DFT results

Q: What does r²SCAN give for Mn$_3$Pd$_4$Ga (#139)?
A: The G is 63.3 GPa, the elastic modulus (E) is 166 GPa, the Poisson's ratio is 0.31, the calculated density is 9.32 g/cm^3, the modulus of hydrostatic compression is 145 GPa and the universal anisotropy index A^U is 0.90.

Task: estimate the r²SCAN result for SrLaN$_2$ (#12).
Answer: G 35.4 GPa, elastic modulus (E) 86.0 GPa, Poisson's ratio 0.21, calculated density 5.32 g/cm^3, modulus of hydrostatic compression 42.8 GPa and universal anisotropy index A^U 2.0

In experiments on ZnSiAs2 (I-42d), the density is 4.7 g/cm³ (chalcopyrite).
Task: estimate the r²SCAN result for chalcopyrite ZnSiAs$_2$ (#122).
Answer: G 48.7 GPa, elastic modulus (E) 121 GPa, Poisson's ratio 0.24, calculated density 4.71 g/cm^3, modulus of hydrostatic compression 77.0 GPa and universal anisotropy index A^U 0.49

Task: estimate the r²SCAN result for Mn$_3$Rh (#139).
Answer: G 72.7 GPa, elastic modulus (E) 182 GPa, Poisson's ratio 0.25, calculated density 7.90 g/cm^3, modulus of hydrostatic compression 121 GPa and universal anisotropy index A^U 1.1

Experiment gives GdVO3 (perovskite, Pnma) a density of 7.41 g/cm³ (from unit-cell volume).
Q: What does r2SCAN+U give for GdVO$_3$ (#2)?
A: The G is 58.5 GPa, the elastic modulus (E) is 157 GPa, the Poisson's ratio is 0.34, the calculated density is 6.78 g/cm^3, the modulus of hydrostatic compression is 159 GPa and the universal anisotropy index A^U is 0.65.

Q: What does r²SCAN give for Sm2Ta2O7Cl2 (C2/m)?
A: The G is 63.7 GPa, the elastic modulus (E) is 166 GPa, the Poisson's ratio is 0.31, the calculated density is 7.48 g/cm^3, the modulus of hydrostatic compression is 135 GPa and the universal anisotropy index A^U is 0.88.

Q: What does r²SCAN give for CuTaO$_3$F (#2)?
A: The G is 46.5 GPa, the elastic modulus (E) is 120 GPa, the Poisson's ratio is 0.29, the calculated density is 6.90 g/cm^3, the modulus of hydrostatic compression is 66.3 GPa and the universal anisotropy index A^U is 5.2.

When V2CP (P63/mmc) is measured, the density is 5.38 g/cm³ (theoretical density from lattice parameters).
Task: estimate the r²SCAN result for V2CP MAX phase (P63/mmc).
Answer: G 164 GPa, elastic modulus (E) 400 GPa, Poisson's ratio 0.22, calculated density 5.46 g/cm^3, modulus of hydrostatic compression 237 GPa and universal anisotropy index A^U 0.31

Q: What does r²SCAN give for MgTiAu$_4$ (#123)?
A: The G is 39.5 GPa, the elastic modulus (E) is 108 GPa, the Poisson's ratio is 0.36, the calculated density is 13.8 g/cm^3, the modulus of hydrostatic compression is 130 GPa and the universal anisotropy index A^U is 4.0.

In the lab, NaNiO2 (C2/m) shows a density of 4.72 g/cm³ (monoclinic low-temperature form) and a bulk modulus of 119.6 GPa (monoclinic Jahn-Teller distorted layered, 290 K, high-pressure neutron powder diffraction).
Q: What does r2SCAN+U give for O'3-NaNiO2 (C2/m)?
A: The G is 80.6 GPa, the elastic modulus (E) is 199 GPa, the Poisson's ratio is 0.24, the calculated density is 4.80 g/cm^3, the modulus of hydrostatic compression is 123 GPa and the universal anisotropy index A^U is 0.40.

Task: estimate the r²SCAN result for CaPd$_5$Si$_2$ (#71).
Answer: G 50.5 GPa, elastic modulus (E) 134 GPa, Poisson's ratio 0.33, calculated density 7.86 g/cm^3, modulus of hydrostatic compression 125 GPa and universal anisotropy index A^U 0.58

Q: What does r²SCAN give for GdTi$_6$Sn$_4$ (#166)?
A: The G is 55.9 GPa, the elastic modulus (E) is 142 GPa, the Poisson's ratio is 0.27, the calculated density is 6.82 g/cm^3, the modulus of hydrostatic compression is 100 GPa and the universal anisotropy index A^U is 0.73.

Task: estimate the r²SCAN result for FePd$_5$ (#65).
Answer: G 66.1 GPa, elastic modulus (E) 177 GPa, Poisson's ratio 0.34, calculated density 11.2 g/cm^3, modulus of hydrostatic compression 185 GPa and universal anisotropy index A^U 1.0

Task: estimate the r²SCAN result for Ti$_5$AuIn$_4$ (#123).
Answer: G 63.1 GPa, elastic modulus (E) 158 GPa, Poisson's ratio 0.25, calculated density 7.99 g/cm^3, modulus of hydrostatic compression 106 GPa and universal anisotropy index A^U 0.35

Task: estimate the r²SCAN result for Sc$_3$CoNi$_8$ (#160).
Answer: G 76.2 GPa, elastic modulus (E) 197 GPa, Poisson's ratio 0.30, calculated density 7.14 g/cm^3, modulus of hydrostatic compression 161 GPa and universal anisotropy index A^U 0.26

Q: What does r²SCAN give for Sc$_2$InGa$_2$ (#127)?
A: The G is 54.5 GPa, the elastic modulus (E) is 134 GPa, the Poisson's ratio is 0.23, the calculated density is 5.77 g/cm^3, the modulus of hydrostatic compression is 83.7 GPa and the universal anisotropy index A^U is 0.30.